At the rigid-ion Morse (force field) level, tausonite (SrTiO3) (starting from the Pm-3m structure) shows a volume of 12.1 Å³ per atom. As measured, it has a volume of 11.91 Å³/atom (diffraction).